Within PBE+D3(BJ), GaAl2PAs2 (space group I-4m2, no. 119) (ε_biax = +3% in the (001) plane, all other strains zero) is found to have an elastic strain energy of 20.09 meV per atom and a mean biaxial stress (tension positive) of 4.600 GPa.

GeTeO4 (space group Cmmm, no. 65) was studied in LDA (VWN), where its calculated band gap equals 0.45 eV.

SbI4 (space group Imma, no. 74) was studied in PBE+D3(BJ), where its formation enthalpy equals -0.49 eV atom⁻¹.

Within SevenNet-l3i5 (machine-learned potential), InAl3As4 (space group R3m) (+0.8% biaxial strain in the (0001) plane) is found to have a volume per atom of 25.4 Å³ per atom.

Within PBE+U, MnCu2SiO5 (space group P4/nmm, no. 129) is found to have a formation enthalpy of -1.83 eV atom⁻¹.

Within MACE-MPA-0 (machine-learned potential), Re3Ir (space group I4/mmm, no. 139) (+1% biaxial strain parallel to (001)) is found to have an elastic strain energy of 5.361 meV per atom and a mean biaxial stress (tension positive) of 5.710 GPa.

Within revPBE, GaAlN2 (space group P4/mmm, no. 123) (-1.6% biaxial strain parallel to (001)) is found to have a calculated band gap of 1.24 eV.

CoCu (space group Pm-3m, no. 221) was studied in DFT (PBE), where its net magnetic moment μ equals 0.73 μB per atom.

CaMg2Sb2 (space group P-3m1, no. 164) was studied in DFT (PBE), where its theoretical density equals 3.821 g/cm^3, its mean nearest-neighbour (NN) spacing equals 2.951 Å, its unit-cell parameter a equals 4.689 Å, its c equals 7.582 Å and its ⟨d_NN⟩ (Mg site, 7-fold coordination) equals 3.087 Å. Measurements on CaMg2Sb2 (P-3m1) find a density of 3.95 g/cm³ (Al2CaSi2 type, direct density measurement) and a = 4.66, c = 7.58 Å (CaAl2Si2 type, trigonal, literature diffraction).

w-boron nitride (ε_biax = +1.5% in the (0001) plane, all other strains zero) was studied in PET-OMAD-S (machine-learned potential) (remark: without LO-TO splitting), where its ω_max(Γ) equals 1099 1/cm. Experiment gives unstrained BN (hexagonal, AA' stacking, P63/mmc) a highest zone-centre phonon of 1367 cm⁻¹ (infrared spectroscopy).

LuAu2In (space group Fm-3m) was studied in MACE-MPA-0 (machine-learned potential), where its volume per atom equals 20.7 Å³ per atom. As measured, it has a volume of 19.84 Å³/atom (diffraction).

AgPO3 (silver metaphosphate) (space group Fd-3m, no. 227) was studied in DFT (PBE), where its Poisson's ratio ν_H in the Hill approximation equals 0.316, its aggregate compressional wave velocity V_P equals 7.058 km s⁻¹, its polycrystalline shear wave velocity equals 3.658 km s⁻¹ and its θ_D from the mean sound velocity equals 565.4 K.